DFT results

## VSSe, freestanding sheet, fixed MoSSe cell
LDA results
net magnetic moment: 0.1 μB per atom

## B2 MgAg (Pm-3m), +3% uniaxial strain along [110], other dimensions held
PBE+SOC results
density of states within about 0.2 eV of the Fermi level: 0.281 states/eV per atom
mean Fermi velocity: 12.66 10⁵ m/s
energy relative to the unstrained cell: 6.920 meV/atom
uniaxial stress, positive in tension: 3.533 GPa

## GaSc4N5 (I4/mmm)
SevenNet-l3i5 (machine-learned potential) results
lowest optical phonon at the zone centre (negative if imaginary): -74.11 cm⁻¹

## wurtzite ZnS (P63mc)
PBEsol results
hole mass (harmonic mean over directions): 0.437 m_e
lab value: hole mass 1.4 m_e (along c, top)

## WPbO5 (Pc)
HSE06@PBE results
calculated band gap: 1.3 eV

## WS2 (Fd-3m)
r2SCAN results
volume: 18 Å³ per atom
lab value: WS2 (R3m): volume 17.74 Å³/atom (diffraction)

## NiSnO3 (nickel(II) stannate) (R-3)
rigid-ion Morse (force field) results
volume: 11 Å³ per atom

## Al4C2Ge (R3m), 9 GPa
PBE results
remark: doubtful: the k-mesh, or the interpolation on it, may be too coarse
lattice constant a: 3.172 Å
lattice constant c: 32.28 Å
shortest distance from Al to its first shell of neighbours: 1.859 Å
longest distance from Al to its first shell of neighbours: 2.294 Å

## Zr2BaO5 (C2/m)
rigid-ion Morse (force field) results
volume: 15 Å³ per atom

## TiZnCdSe4 (I-4), (001) in-plane biaxial strain of +1.5%
revPBE results
calculated band gap: 0.9 eV

## Hf2N2S (P6_3/mmc)
LDA results
hole mass (harmonic mean over directions): 0.426 m_e

## LuTaO4 (lutetium orthotantalate) (Cmmm)
SevenNet-0 (machine-learned potential) results
lowest optical phonon at the zone centre (negative if imaginary): -30.25 cm⁻¹